Computed values

r2SCAN meta-GGA predicts that scheelite-type yttrium orthoarsenate has a volume of 11.7 Å³/atom. Experimentally, YAsO4 (I41/amd) has a volume of 12.40 Å³/atom (diffraction).
AMSET without the carriers' screening of phonons (r2SCAN's bands fitted to HSE06's, with spin-orbit coupling) predicts that ilmenite-type CuVO$_3$ [R$\bar{3}$, no. 148] has a mobility of electrons at 300 K by AMSET of 12 cm²/(V s), a peak power factor with electrons at 300 K by AMSET of 15.5 μW/(cm K²), a Seebeck coefficient with 10¹⁹ electrons per cm³ at 300 K by AMSET of -503 μV/K, a peak figure of merit with electrons at 300 K for an assumed lattice of 0.41, a mobility of electrons at 300 K by AMSET along the second-best axis of 15 cm²/(V s) and a rate at which polar phonons scatter electrons in the pure crystal at 300 K of 52.9 per ps.
r2SCAN+rVV10, with independent particles gives Pd$_7$InAs$_2$ [I4/mmm, no. 139] a film's extinction coefficient k at 193 nm of 1.39, a film's refractive index n at 193 nm of 1.58 and a thickness for an optical density of 3 at 193 nm of 78 nm.
r2SCAN meta-GGA gives the (0 2 1) scandium metaphosphate surface [Cc, no. 9] (remark: perhaps lowered by a distortion) a surface energy of 1.02 J/m2.